DFT results

As measured, SrSi2 (P4132) has a volume of 23.26 Å³/atom (diffraction). At the mBEEF level, SrSi₂ (P3̄m1, No. 164) shows an average volume per atom of 23.5 Å³ per atom.
At the r2SCAN+D3(BJ)-ATM level, a Br_O center (site 2 of 4) in SiO₂ (Cc, No. 9) (sublattice concentration 1/24) shows a substitution energy of 6.15 eV.
At the r2SCAN+SOC level, a Lu_Y center (next to 3 As and 3 Te) in Y₈As₃Te₄Se (R3̄m, No. 166) (sublattice concentration 1/16) shows a density of states within about 0.4 eV of the Fermi energy of 0.378 states/eV per atom.
At the PET-OMAD-S (machine-learned potential) level, Ag₁₀AuPt (Cm, No. 8) shows an arithmetic mean of the Voigt and Reuss shear moduli of 42.71 GPa, a polycrystalline Young's modulus (Hill) of 115.3 GPa, a maximum phonon frequency at Γ (simulation cell) of 176.4 cm^-1, a ΔE_mix vs. Amm2 AuAg₅ and Amm2 PtAg₅ of -2.161 meV per atom, a Poisson's ratio (Hill) of 0.350 and a polycrystalline P-wave velocity of 3.875 km s⁻¹.
At the rVV10 level, MnCuBr₆ (C2/m, No. 12) shows a maximum local spin moment of 2.911 μ_B.
At the PBEsol+D3 level, a Zn_In center in InBr (Cmcm, No. 63) (sublattice concentration 1/12) (remark: doubtful) shows a total spin moment per cell of 0.315 μ_B and a maximum local spin moment of 0.080 μ_B.
At the SevenNet-l3i5 (machine-learned potential) level, YMn4Si2 (Cmmm) shows a lowest ω_opt(Γ) (< 0 if imaginary) of 110.8 cm^-1.
According to r2SCAN, a neutral Ga_Pd center in GaPdRuHf (I4̄m2, No. 119) (simulation box of 32 atoms) has an average nearest-neighbor outward relaxation at the defect site of 0.001 Å and a max. displacement of host atoms of 0.071 Å.
According to HSE06, a Cd_In center (next to 4 S) in ordered In₃Se₁.₅S₂.₅ (R3m, No. 160) (sublattice concentration 1/12) (remark: doubtful: the cells may differ in a second way, such as a distortion that only some of them made, so their differences needn't come from the stated change) has a substitution energy of -1.27 eV.
According to r2SCAN, the (100) facet of YLaBC₂ (I4mm, No. 107) (film thickness 7.5 Å) has a VBM depth below vacuum of 3.67 eV.
According to HSE06@PBE, the (010) facet of LiC₂HO₂ (P1̄, No. 2) (film thickness 4.7 Å) has an electron affinity (EA) of 2.90 eV.
At the HSE06 level, the (110) facet of Zn₅Pd₄Hf (P4/mmm, No. 123) (film thickness 6.5 Å) (remark: doubtful) shows a density of states within about 0.2 eV of the Fermi energy of 0.306 states/eV per atom.
According to r2SCAN, BaSrCaPbSe4 (P2/m) has a formation energy per atom of -1.90 eV per atom.
According to vdW-DF2, the (100) surface of LaAu2In2 (I4/mmm) (6.5 Å film) (remark: doubtful: it includes the strain energy of another functional's geometry) has a specific surface energy of 0.68 J/m².
According to r2SCAN, a neutral V_C center in YC₃O₆H₃ (R3m, No. 160) (26-atom simulation cell, with respect to the elemental phases) has a formation enthalpy of 4.77 eV.
At the SevenNet-0 (machine-learned potential) level, Al substituting for Ga in Ti4GaN2 (Cmcm) (1 in 6) shows a substitution energy of 0.39 eV.